According to DFT (r2SCAN), orthorhombic Ag2O3 (Fdd2, no. 43) has a mean atomic volume of 13 Å³ per atom. Experimentally, Ag2O3 (Fdd2) has a volume of 12.36 Å³/atom (diffraction).

According to DFT (r2SCAN), FeGaAl (P4/nmm) has a mean atomic volume of 13 Å³ per atom.

According to hybrid DFT (HSE06), tetragonal ordered ZnSe0.8S0.2 (I-4, no. 82) has a mean atomic volume of 22 Å³ per atom.

According to DFT (r2SCAN), monoclinic Mg5Si2O8F2 (P21/c, no. 14) has a mean atomic volume of 10 Å³ per atom. When it is measured, the volume is 10.29 Å³/atom (296 K, diffraction).

According to DFT (r2SCAN), monoclinic Tb2C2Te (C2/c, no. 15) has a mean atomic volume of 20 Å³ per atom.

According to r2SCAN+rVV10, tetragonal SrIn2I8 (I422, no. 97) has a mean atomic volume of 50 Å³ per atom.

According to r2SCAN+U, BaCr2O4 (Pmmn) has a mean atomic volume of 13 Å³ per atom. As measured, BaCr2O4 (Pmmn) has a volume of 13.37 Å³/atom (diffraction).

According to DFT (r2SCAN), trigonal Li2IrF6 (P-31m, no. 162) has a mean atomic volume of 10 Å³ per atom.

At the DFT (r2SCAN) level, monoclinic SrCaMgSi2O7 (P21, no. 4) shows a mean atomic volume of 13 Å³ per atom.

At the DFT (r2SCAN) level, tetragonal BaCu2O2 (I41/amd, no. 141) shows a mean atomic volume of 16 Å³ per atom. In the lab, BaCu2O2 (I41/amd) shows a volume of 16.48 Å³/atom (diffraction).

At the DFT (r2SCAN) level, cubic ordered In0.25Al0.75As (P-43m, no. 215) shows a mean atomic volume of 24 Å³ per atom.

At the DFT (r2SCAN) level, Ta2N (P-31m) shows a mean atomic volume of 13 Å³ per atom.